DFT results

- UCu4Al8 (1 1 0) (space group I4/mmm), outermost layer 2 Al, subsurface 2 Al and UCu2: r²SCAN work function 4.3 eV
- BaFe2As2 (1 0 3) (space group I4/mmm), outermost layer Fe, subsurface As: r²SCAN work function 3.5 eV [measured: BaFe2As2 (122-type iron arsenide, I4/mmm): work function 1.8 eV ((001) face, photoemission spectroscopy)]
- Fe7Co (1 0 0) (space group Im-3m), outermost layer Fe3Co, subsurface 4 Fe: r²SCAN work function 3.7 eV
- Cr2GaN MAX phase (0001), outermost layer a half-occupied layer of Ga, subsurface Cr: r²SCAN work function 4.6 eV
- CrN2 (space group P63/mmc), (10-12) surface, ending in CrN2 over CrN2: r²SCAN work function 4.4 eV
- La2Cu2P3 (space group C2/m), (010) surface, ending in La2Cu2P3 over La2Cu2P3: r²SCAN work function 3.5 eV
- (O2)PdF5 (0 1 1) (space group P1), outermost layer F, subsurface F and O2PdF: r²SCAN+rVV10 (remark: The work function lies outside the usual range, so it may be wrong) work function 9.3 eV
- Nb3S5 (0 0 1) (space group P1), outermost layer S, subsurface S, Nb, S, S, Nb and 2 S: r²SCAN work function 5.5 eV
- La3PdAg2In3 (10-10) (space group P-62m), outermost layer La, subsurface Ag: r²SCAN work function 2.7 eV
- Ba2Cr3As2O2 (space group I4/mmm), (001) surface, ending in half a plane of Ba over As: r²SCAN work function 1.6 eV
- NiGe2 (1 0 0) (space group Cmce), outermost layer a half-occupied layer of Ge, subsurface Ni: r²SCAN work function 4.7 eV
- La3Ni2As2N3 (space group I4/mmm), (101) surface, ending in N over La and N: r²SCAN work function 3.4 eV
- Th6Mg23 (1 1 0) (space group Fm-3m), outermost layer 2 Th, subsurface Th2Mg11: r²SCAN work function 3.6 eV
- Ba3In2Al3 (space group P63/mmc), (10-10) surface, ending in 2 Ba over 2 Al: r²SCAN work function 2.3 eV
- Mg2Rh3Sb2 (10-11) (space group R3m), outermost layer a half-occupied layer of Mg, subsurface Rh, Sb, Rh, Mg and Rh: r²SCAN work function 4.0 eV
- TiNb3N4 (1 1 1) (space group Pm-3m), outermost layer 4 N, subsurface TiNb3: r²SCAN work function 5.5 eV
- Zr3RuO (0 2 1) (space group Cmcm), outermost layer Ru, subsurface Zr: r²SCAN work function 3.7 eV
- MnFe3 (10-11) (space group P63/mmc), outermost layer a half-occupied layer of Fe, subsurface MnFe: r²SCAN work function 4.2 eV
- ordered Ba0.0625Sr0.9375 (1 0 0) (space group P4/mmm), outermost layer BaSr7, subsurface 8 Sr: r²SCAN work function 2.5 eV
- LaRh3B2 (space group P6/mmm), (10-10) surface, ending in LaRh over B: r²SCAN work function 3.9 eV
- Hf2Ti3N4 (10-10) (space group P-3m1), outermost layer Hf (out of HfTiN), subsurface TiN (out of HfTiN) and TiN2: r²SCAN work function 3.7 eV
- Ti8N5 (1 0 1) (space group P-4m2), outermost layer a half-occupied layer of Ti, subsurface Ti2N: r²SCAN work function 3.0 eV
- Mn2Fe3Ga3 (0 0 1) (space group Pmmm), outermost layer Mn, subsurface Ga: r²SCAN work function 4.6 eV
- Ba3LaTe4 (1 1 0) (space group Cmmm), outermost layer a half-occupied layer of Ba, subsurface 2 Te: r²SCAN+rVV10 work function 2.3 eV